- CaF2 (space group P42/mnm): r2SCAN meta-GGA high-frequency dielectric constant 2.02, ε_ion 4.29, optical index n 1.42, refractive index anisotropy (Δn) 0.032, reflectivity below the band gap 0.030, electronic polarizability 2.88 Å³ per formula unit [experiment: CaF2 (Fm-3m): electronic permittivity 2.05, size of the birefringence 0.0025 (evaporated film, from columnar microstructure, optic axis normal to film); CaF2 (phase not stated): refractive index 1.434 (polycrystal, at 587.6 nm, hot-pressed, Irtran 3)]
- monoclinic LaTaO4 (lanthanum tantalate) (space group #15): r2SCAN meta-GGA high-frequency dielectric constant 4.31, ε_ion 17.9, optical index n 2.08, refractive index anisotropy (Δn) 0.102, reflectivity below the band gap 0.122, electronic polarizability 10.4 Å³ per formula unit [experiment: LaTaO4 (monoclinic P21/c): electronic permittivity 4.63 (ceramic, 300 K, infrared reflectivity fit)]
- Ba2La4CuPtO10 (space group Cmmm): r²SCAN and HSE06 high-frequency dielectric constant 4.65, ε_ion 23.0, optical index n 2.16, refractive index anisotropy (Δn) 0.055, reflectivity below the band gap 0.134, electronic polarizability 36.6 Å³ per formula unit
- weberite Na2NiCrF7: r²SCAN+U and HSE06 high-frequency dielectric constant 2.14, optical index n 1.46, refractive index anisotropy (Δn) 0.019, reflectivity below the band gap 0.035, electronic polarizability 8.90 Å³ per formula unit, highest longitudinal-optic (LO) polar mode frequency 646 1/cm
- BaNbO2(AsO4) (space group P21/c): r2SCAN meta-GGA high-frequency dielectric constant 3.35, ε_ion 8.38, optical index n 1.83, refractive index anisotropy (Δn) 0.101, reflectivity below the band gap 0.086, electronic polarizability 14.7 Å³ per formula unit
- double perovskite La2MgZrO6: HSE06 hybrid DFT high-frequency dielectric constant 4.14, optical index n 2.04, refractive index anisotropy (Δn) 0.041, reflectivity below the band gap 0.116, electronic polarizability 16.2 Å³ per formula unit
- Rb2ZrF6 (space group P-3m1): r2SCAN meta-GGA high-frequency dielectric constant 2.16, ε_ion 5.70, optical index n 1.47, refractive index anisotropy (Δn) 0.018, reflectivity below the band gap 0.036, electronic polarizability 10.3 Å³ per formula unit
- monoclinic BaAgNiF6 (space group #5): r²SCAN+U and HSE06 high-frequency dielectric constant 2.41, ε_ion 6.63, optical index n 1.55, refractive index anisotropy (Δn) 0.151, reflectivity below the band gap 0.047, electronic polarizability 11.4 Å³ per formula unit
- tetragonal ScTaVO6 (space group #102): r²SCAN+U and HSE06 (remark: has imaginary modes) high-frequency dielectric constant 5.33, optical index n 2.31, refractive index anisotropy (Δn) 0.044, reflectivity below the band gap 0.156, electronic polarizability 14.1 Å³ per formula unit, highest longitudinal-optic (LO) polar mode frequency 838 1/cm
- triclinic Cs2Li2TiO4 (space group #2): r2SCAN meta-GGA high-frequency dielectric constant 3.13, ε_ion 6.58, optical index n 1.77, refractive index anisotropy (Δn) 0.027, reflectivity below the band gap 0.077, electronic polarizability 15.2 Å³ per formula unit
- massicot (lead(II) oxide): HSE06 hybrid DFT high-frequency dielectric constant 5.91, optical index n 2.43, refractive index anisotropy (Δn) 0.142, reflectivity below the band gap 0.174, electronic polarizability 5.69 Å³ per formula unit [experiment: refractive index 2.51 (massicot, at 589 nm), size of the birefringence 0.2 (massicot, at 671 nm, greatest minus least index, Li light)]
- monoclinic GaNbO4 (gallium niobate) (space group #13): r2SCAN meta-GGA high-frequency dielectric constant 5.02, ε_ion 19.9, optical index n 2.24, refractive index anisotropy (Δn) 0.145, reflectivity below the band gap 0.147, electronic polarizability 8.70 Å³ per formula unit